Task: estimate the r²SCAN result for the lithium strontium nitride LiSrN2 (space group #62).
Answer: formation energy -0.4 eV/atom

Task: estimate the r²SCAN result for the potassium copper selenide KCuSe (space group #194).
Answer: density 4.18 g/cm³, energy above competing phases 8 meV/atom and cohesive energy 3.23 eV/atom

Q: What does r²SCAN give for the vanadium molybdenum silicide VMo3Si8 (space group #123)?
A: The largest atomic moment is 0.15 μB, the magnetisation is 0.02 T, the size of the spin polarisation at Fermi level is 3 % and the lead of parallel spins over the best other order is 0.0 meV per magnetic atom.

Task: estimate the r2SCAN linear response, mean field result for Sr2CrRuO6 (space group Cmc21) (transition: Curie).
Answer: mean-field Curie temperature by linear response 1054 K

Task: estimate the GGA-PBE result for the Fe-Ir compound FeIr (space group #123).
Answer: formation energy -0.1 eV/atom

Q: What does r²SCAN give for NaBeSbF6 (space group #4)?
A: The net magnetic moment is 0.0 μB/atom.

Q: What does HSE give for the lithium thallium oxide Li5TlO4 (space group #59)?
A: The calculated least direct gap is 3.07 eV.

Task: estimate the GGA-PBE result for perovskite KMgH3.
Answer: net magnetic moment 0.0 μB/atom

Task: estimate the r2SCAN+rVV10 result for the sodium nickel fluoride NaNi2F8 (space group #2).
Answer: calculated band gap 0.1 eV

Q: What does HSE give for Bi2HgTiO6 (space group R3)?
A: The volume is 15 Å³/atom.

Q: What does GGA-PBE give for CsPO3 (space group #62)?
A: The density is 3.37 g/cm³, the energy above competing phases is -143 meV/atom and the cohesive energy is 4.96 eV/atom.

Q: What does r2SCAN+U give for the iron chromium chloride Fe2CrCl6 (space group #58)?
A: The net magnetic moment is 0.0 μB/atom.

Task: estimate the r²SCAN result for LaRhSn2 (space group Cmcm).
Answer: volume 24 Å³/atom

Q: What does r²SCAN give for the zirconium chromium boride ZrCr2B6 (space group #191)?
A: The net magnetic moment is 0.0 μB/atom.

Q: What does HSE give for MgBe4CdAs4 (space group P-3m1)?
A: The volume is 16 Å³/atom.

Q: What does r2SCAN+rVV10 give for Rb4MgI6 (space group Im-3m)?
A: The net magnetic moment is 0.0 μB/atom.

Q: What does DD-r2SCANH with spin-orbit coupling give for SrLu2ZrO6 (space group R3)?
A: The calculated band gap is 7.2 eV.

Q: What does optB86b-vdW give for SnP2Se6 (space group R3)?
A: The net magnetic moment is 0.0 μB/atom.

Q: What does HSEsol give for Cs3Sn3SiCl13 (space group P-3)?
A: The calculated least direct gap is 4.85 eV, the density is 2.32 g/cm³ and the energy above competing phases is 51 meV/atom.

Task: estimate the r²SCAN result for the lithium beryllium fluoride Li2BeF4 (space group #63).
Answer: calculated band gap 8.9 eV

Q: What does r2SCAN+rVV10 give for the cesium copper telluride CsCuTe4 (space group #58)?
A: The formation energy is -0.4 eV/atom.

Q: What does HSE give for the thallium vanadium chloride TlVCl3 (space group #194)?
A: The net magnetic moment is 0.0 μB/atom.

Q: What does r2SCAN+rVV10 give for KSbS2 (space group #9)?
A: The calculated band gap is 2.0 eV.
As measured, KSbS2 (C2/c) has a band gap of 1.67 eV (polycrystal, 300 K, database entry flagged as not calculated).

Q: What does r²SCAN give for the zinc manganese technetium oxide ZnMnTc2O6 (space group #146)?
A: The volume is 11 Å³/atom.